At the PBE+D3(BJ) level, ordered Hf0.5Ti0.5Se2 (C2/m) shows a volume of 22.4 A^3/atom. At the r²SCAN level, MgTaNbO6 (P-421m) shows a volume of 11.4 A^3/atom. At the revPBE+D3(BJ) level, Rb2AgInBrCl5 (I4mm) shows a volume of 29.4 A^3/atom. At the LDA level, tetragonal PbTiO3 (P4mm) shows a volume of 12.1 A^3/atom. In the lab, it shows a volume of 12.66 Å³/atom (90 K, diffraction). At the LAK level, ordered CdSe0.5S0.5 (P-4m2) shows a volume of 28.4 A^3/atom. According to GGA-PBE, Sn2Si3Ge5 (P3m1) has a volume of 25.0 A^3/atom. According to PET-MAD-S 1.6 (machine-learned potential), Au has a volume of 17.8 A^3/atom. As measured, it has a volume of 16.96 Å³/atom (diffraction). At the r²SCAN+rVV10 level, CoIr2Si6 (Immm) shows a volume of 14.2 A^3/atom. According to GGA-PBEsol, Li9Al4 (C2/m) has a volume of 16.5 A^3/atom. Experiment gives it a volume of 17.16 Å³/atom (298 K, diffraction). At the PBEsol+D3(BJ) level, BaSrS3 (I41md) shows a volume of 25.3 A^3/atom. According to PET-OMAD-S (machine-learned potential), Zn3CdTe4 (Pm-3m) has a volume of 23.9 A^3/atom. At the GGA-PBEsol level, Y2ScGaAlN5 (Cm) shows a volume of 11.8 A^3/atom. According to PBE+D3(BJ), BiSbS3 (C2/m) has a volume of 24.0 A^3/atom. At the PW91 level, SbAs3 (R3m) shows a volume of 24.5 A^3/atom. According to GGA-PBE, CuAl7 (R-3m) has a volume of 15.8 A^3/atom. According to PET-OMat-S (machine-learned potential), Hf3VO8 (C222) has a volume of 13.5 A^3/atom. At the PET-MAD-S 1.6 (machine-learned potential) level, hcp Al shows a volume of 16.0 A^3/atom. Experiment gives Al (Fm-3m) a volume of 16.60 Å³/atom (diffraction). At the GGA-PBEsol level, ZrSi2O6 (C222) shows a volume of 17.1 A^3/atom. According to bond-order (force field), ZnTe has a volume of 27.4 A^3/atom. Experimentally, ZnTe (F-43m) has a volume of 28.22 Å³/atom (diffraction). According to MACE-MPA-0+D3(BJ) (machine-learned potential), ZrS2 (Pca21) has a volume of 19.4 A^3/atom. According to r²SCAN, CaF2-type CoSi2 has a volume of 12.5 A^3/atom. In the lab, it shows a volume of 12.87 Å³/atom (diffraction). At the GGA-PBEsol level, ordered Si0.5Sn0.375Ge0.125 (Pm) shows a volume of 26.3 A^3/atom. According to GGA-PBEsol, InGa2Sb3 (P3m1) has a volume of 30.6 A^3/atom. At the LDA level, ordered PbHf0.25Zr0.75S3 (Pm) shows a volume of 22.2 A^3/atom. At the GGA-PBEsol level, BaPbTi2O6 (I4mm) shows a volume of 12.7 A^3/atom. According to GGA-PBE, ZrTaN2 (P-6m2) has a volume of 11.3 A^3/atom. At the GGA-PBEsol level, ordered Sn0.5Ge0.5Se0.5S1.5 (P1) shows a volume of 26.3 A^3/atom. According to Stillinger-Weber (force field), Cd3ZnSe2Te2 (Cmm2) has a volume of 29.3 A^3/atom. At the GGA-PBEsol level, SnSi2Ge3 (I-4m2) shows a volume of 23.6 A^3/atom. According to GGA-PBEsol, ordered Zr0.5Ti0.5O2 (C2) has a volume of 12.8 A^3/atom. According to PET-OMat-S (machine-learned potential), WRuN (P4/nmm) has a volume of 11.6 A^3/atom. At the MACE-MPA-0 (machine-learned potential) level, In2Ga2AlSb2As3 (Cm) shows a volume of 28.2 A^3/atom.